Calculated properties

In7PAs6 (R3, no. 146)
functional: PET-OMat-S (machine-learned potential)
remark: without LO-TO splitting
top optical phonon: 288 cm⁻¹

cassiterite (SnO2), +3% uniaxial strain along [001]
functional: rigid-ion Morse (force field)
remark: without LO-TO splitting
top optical phonon: 852 cm⁻¹
measured: unstrained SnO2 (P42/mnm): highest zone-centre phonon 781 cm⁻¹ (Raman)

Cu3Co (P63/mmc, no. 194)
functional: EAM (force field)
remark: without LO-TO splitting
top optical phonon: 278 cm⁻¹

AlY2LaO6 (Pmn21, no. 31)
functional: MACE-MPA-0 (machine-learned potential)
remark: without LO-TO splitting
top optical phonon: 637 cm⁻¹

ordered Ga0.75Al0.25N (P-43m, no. 215)
functional: GGA-PBEsol
remark: without LO-TO splitting
top optical phonon: 693 cm⁻¹

ordered Sn0.5Ge0.5P (R3m, no. 160)
functional: MACE-MPA-0+D3(BJ) (machine-learned potential)
remark: without LO-TO splitting
top optical phonon: 380 cm⁻¹

PbTe (P63/mmc, no. 194), -3% biaxial strain in the (0001) plane
functional: CHGNet 0.3.0 (machine-learned potential)
remark: without LO-TO splitting
top optical phonon: 74 cm⁻¹
measured: unstrained PbTe (rocksalt, Fm-3m): highest zone-centre phonon 25.81 cm⁻¹ (single crystal, 100 K, inelastic neutron scattering)

GaInPAs (R3m, no. 160), +1% biaxial strain in the (0001) plane
functional: GGA-PBE
remark: without LO-TO splitting
top optical phonon: 305 cm⁻¹

Zr2CN (P4/mmm), +3% uniaxial strain along [001]
functional: GGA-PBEsol
remark: without LO-TO splitting
top optical phonon: 530 cm⁻¹

EuSnNAs (P3m1)
functional: SevenNet-0 (machine-learned potential)
remark: without LO-TO splitting
top optical phonon: 357 cm⁻¹

NiPtFe2 (Pmmm, no. 47)
functional: GGA-PBEsol
remark: without LO-TO splitting
top optical phonon: 258 cm⁻¹

Ga3W (I4/mmm, no. 139)
functional: GGA-PBEsol
remark: without LO-TO splitting
top optical phonon: 214 cm⁻¹

Ni3Pd (Cmmm, no. 65)
functional: EAM (force field)
remark: without LO-TO splitting
top optical phonon: 294 cm⁻¹

GaRbSiO4 (P63, no. 173)
functional: MACE-MPA-0 (machine-learned potential)
remark: without LO-TO splitting
top optical phonon: 1044 cm⁻¹

NaBrF6 (R-3)
functional: SevenNet-l3i5 (machine-learned potential)
remark: without LO-TO splitting
top optical phonon: 552 cm⁻¹

rock-salt TiN (Fm-3m), +1% uniaxial strain along [110]
functional: GGA-PBEsol
remark: without LO-TO splitting
top optical phonon: 540 cm⁻¹